First-principles data

ZnSnP$_2$ (space group P$\bar{4}$m2, no. 115), at 8 GPa / r2SCAN / calculated smallest direct gap: 1.283 eV [measured: ZnSnP2 (chalcopyrite, I-42d) at ambient pressure: band gap 1.64 eV (photoelectrochemical measurement)]
Rb2VCl3F (space group Immm) / PBEsol (remark: not the ground state) / magnetic moment: 0.43 μB/atom
Ti$_3$Ni$_3$InGa$_2$ (space group Amm2, no. 38) / LDA (remark: doubtful: it includes the strain energy of another functional's geometry) / energy of mixing from TiNiGa and TiNiIn in the P-62m structure: 3.493 meV/atom
BaLuO$_6$Br (space group P312, no. 149), at 3 GPa / SevenNet-l3i5 (machine-learned potential) / volume: 15.8 Å³/atom
FeRh$_3$Al$_2$ (space group P4/mmm, no. 123), +3% uniaxial strain along [100], other dimensions held / optPBE-vdW / magnetic moment: 0.68 μB/atom
TiNiGa (space group P$\bar{6}$2m, no. 189) / AM05 (remark: doubtful: it includes the strain energy of another functional's geometry) / formation energy: -0.60 eV/atom
Y$_2$Co$_2$RhPb (space group C2/m, no. 12) / PBEsol+SOC / magnetic moment: 0.13 μB/atom
Pd$_5$In (space group P$\bar{6}$m2, no. 187) / optB86b-vdW / volume: 15.9 Å³/atom
HfTaTi$_2$N$_4$ (space group Pmmm, no. 47) / MS1 / density of states within about 0.2 eV of the Fermi level: 0.388 states/eV per atom
MnSnS$_4$ (space group P2/m, no. 10), +1.5% shear strain between [010] and [001] / PBEsol+DMFT / largest lasting moment of a d shell in the paramagnet: 3.106 μB / largest instantaneous moment of a d shell: 3.345 μB
NaCa$_2$CsCl$_6$ (space group R3, no. 146) / BLYP / calculated band gap: 5.15 eV
CuGa$_3$Sb$_2$Se$_2$ (space group P$\bar{4}$m2, no. 115) / HSE06 / formation energy: -0.39 eV/atom
BeZn4SeTe4 (space group Imm2) / r2SCAN / hole mass (harmonic mean over directions): 0.270 m_e
ScSe (space group P6$_3$/mmc, no. 194) / PBEsol / density of states within about 0.2 eV of the Fermi level: 0.667 states/eV per atom / mean Fermi velocity: 3.735 10⁵ m/s / shear modulus (Hill average): 52.68 GPa / Young's modulus (Hill average): 132.4 GPa / elastic constant C11: 136.0 GPa / elastic constant C12: 47.62 GPa
B2 RhAl, +2% uniaxial strain along [110] / r2SCAN / density: 8.089 g/cm³ / mean distance to the nearest neighbour: 2.566 Å / shortest distance from Rh to its first shell of neighbours: 2.566 Å / longest distance from Rh to its first shell of neighbours: 2.609 Å / mean transverse strain: -0.502 % [measured: unstrained RhAl (Pm-3m): density 8.1 g/cm³ (X-ray)]
Hg7S4Se3 (space group R3m) / Stillinger-Weber (force field) / bulk modulus: 61 GPa